Computed values

When undoped Ba5Nb4O15 (P-3m1) is measured, the band gap is 3.59 eV (powder, UV-vis diffuse reflectance). DFT-r2SCAN predicts that Sn(Nb) (6-fold site) in hexagonal perovskite Ba5Nb4O15 (site fraction 1/4) has a calculated widest gap in the density of states around EF of 3.620 eV and a calculated E_LUMO − E_HOMO of 0.000 eV. DFT-HSE06 predicts that O substituting for F in LiScF4 (I41/a) (1 in 16) (remark: doubtful) has a calculated widest gap in the density of states around EF of 4.129 eV. DFT-PBEsol predicts that monoclinic In3Al5N8 (indium aluminum nitride) (No. 8) has a calculated widest gap in the density of states around EF of 1.633 eV and a calculated E_LUMO − E_HOMO of 1.633 eV. HISS gives Sr substituting for Ba in BaZrSiO5 (C2/c) (1 in 4) a calculated widest gap in the density of states around EF of 6.686 eV and a calculated E_LUMO − E_HOMO of 6.686 eV. In experiments on undoped ZnSe (F-43m), the band gap is 2.71 eV (298 K). DD-r²SCANH predicts that C(Se) in zinc selenide (12.5% C substitution) (remark: doubtful: the moment doesn't fit the electron count, so bands are partly filled on this k-mesh) has a calculated widest gap in the density of states around EF of 2.066 eV, a calculated E_LUMO − E_HOMO of 0.000 eV, a M_tot per cell of 0.750 Bohr magnetons and a largest on-site spin moment of 0.287 Bohr magnetons. In experiments on undoped BeO (wurtzite, P63mc), the band gap is 10.6 eV. DFT-r2SCAN gives Pt(Be) in β-beryllium oxide (6.25% Pt substitution) a calculated widest gap in the density of states around EF of 2.144 eV and a calculated E_LUMO − E_HOMO of 0.838 eV. Experimentally, undoped SiO2 (phase not stated) has a band gap of 9.0 eV (300 K). r²SCAN+D3(BJ)-ATM predicts that Se substituting for Si (site 1 of 2) in SiO2 (Ibam) (1 in 12) has a calculated widest gap in the density of states around EF of 3.975 eV and a calculated E_LUMO − E_HOMO of 3.975 eV. In the lab, undoped S (Fddd) shows a band gap of 2.6 eV (300 K). r²SCAN+rVV10 gives Co(S) (site 2 of 2) in trigonal sulfur (No. 145) (site fraction 1/27) a calculated widest gap in the density of states around EF of 0.706 eV and a calculated E_LUMO − E_HOMO of 0.706 eV. DFT-r2SCAN gives Ba(Rb) in tetragonal CsRbOsO4 (cesium rubidium osmium oxide) (No. 82) (site fraction 1/4) a calculated widest gap in the density of states around EF of 1.583 eV and a calculated E_LUMO − E_HOMO of 0.066 eV. HISS predicts that Y(i)^{0} in tetragonal Be2Y2SiO7 (No. 113) (48-atom supercell) has a calculated widest gap in the density of states around EF of 5.020 eV, a calculated E_LUMO − E_HOMO of 1.191 eV, a M_tot per cell of 1 Bohr magnetons and a largest on-site spin moment of 0.299 Bohr magnetons. DFT-HSE06 predicts that monoclinic MgZn7SSe7 (No. 8) has a calculated widest gap in the density of states around EF of 2.640 eV and a calculated E_LUMO − E_HOMO of 2.640 eV. In experiments on GeS2 (phase not stated), the band gap is 3.4 eV. DSH gives tetragonal germanium disulfide (No. 122) a calculated widest gap in the density of states around EF of 4.300 eV and a calculated E_LUMO − E_HOMO of 4.300 eV. In the lab, undoped InS (Pnnm) shows a band gap of 1.9 eV (single crystal, 300 K, optical measurements). TASK predicts that C substituting for S in InS (Pnnm) (6.25% C) has a calculated widest gap in the density of states around EF of 1.917 eV and a calculated E_LUMO − E_HOMO of 0.694 eV. Measurements on undoped LaGaO3 (orthorhombic perovskite, Pnma) find a band gap of 4.4 eV. DD-r²SCANH predicts that Co substituting for Ga in orthorhombic LaGaO3 (Pnma) (1 in 8) (remark: doubtful: the run may have ended in a false, metastable or unconverged electronic or spin state) has a calculated widest gap in the density of states around EF of 3.851 eV, a calculated E_LUMO − E_HOMO of 3.851 eV, a M_tot per cell of 4 Bohr magnetons and a largest on-site spin moment of 3.210 Bohr magnetons. In experiments on Hg3AsS4Cl (P63mc), the optical gap is 2.41 eV (taken as an indirect gap, at room temperature, from a Tauc plot of absorption, on a single crystal). DFT-HSE06 predicts that I(Cl) in hexagonal Hg3AsS4Cl (No. 186) (site fraction 1/4) has a calculated widest gap in the density of states around EF of 2.545 eV and a calculated E_LUMO − E_HOMO of 2.545 eV. DFT-HSE06 gives V(C)^{0} (site 1 of 4) in rhombohedral TiSi5C6 (No. 146) (48-atom supercell) (remark: doubtful) a calculated widest gap in the density of states around EF of 1.147 eV.